{"formula": "chalcopyrite-type ZGP", "xc": "HSE06+D3", "calculated energy band gap [eV]": 1.87, "experimental value": "band gap = 2.05 eV (experimental pseudodirect gap quoted from Landolt-Börnstein)"}
{"formula": "chalcopyrite AgGaSe2", "sg": "I-42d", "case": "on the r2SCAN structure", "xc": "HISS", "calculated energy band gap [eV]": 1.83, "experimental value": "band gap = 1.8 eV (powder, optical band gap)"}
{"formula": "KH3Se2O6 (potassium trihydrogen selenite)", "sg": "Pbcn", "case": "lattice parameters and atomic positions from r2SCAN+rVV10", "xc": "PBEsol with ACBN0's U's", "calculated energy band gap [eV]": 5.53, "experimental value": "optical gap = 4.9 eV (single crystal, 298 K, approximate value, optical absorption edge)"}
{"formula": "Bi7O5F11", "sg": "C2", "case": "at the r²SCAN equilibrium geometry", "xc": "r2SCAN with spin-orbit coupling", "calculated energy band gap [eV]": 3.95, "experimental value": "band gap = 4.05 eV (UV-vis diffuse reflectance)"}
{"formula": "Ba2YGaTe5", "sg": "Cmc21", "case": "lattice parameters and atomic positions from r2SCAN+rVV10", "xc": "HISS", "calculated energy band gap [eV]": 1.30, "experimental value": "band gap = 1.08 eV (powder, diffuse reflectance)"}
{"formula": "NiCr2O4 (nickel chromite)", "sg": "Fd-3m", "xc": "r2SCAN+D4", "calculated energy band gap [eV]": 1.12, "experimental value": "optical gap = 1.8 eV (spinel, ceramic, 298 K, direct-transition plot, UV-Vis absorption)"}
{"formula": "BaGa4Se7 (BGSe)", "sg": "Pc", "case": "lattice parameters and atomic positions from r2SCAN+rVV10", "xc": "HSE06 hybrid DFT", "calculated energy band gap [eV]": 2.61, "experimental value": "band gap = 2.64 eV"}
{"formula": "Cs3Sb2I9", "sg": "P-3m1", "case": "on the r2SCAN+rVV10 structure", "xc": "G0W0 from HSE06", "calculated energy band gap [eV]": 2.49, "experimental value": "band gap = 1.95 eV (layered polymorph, powder, UV-vis reflectance)"}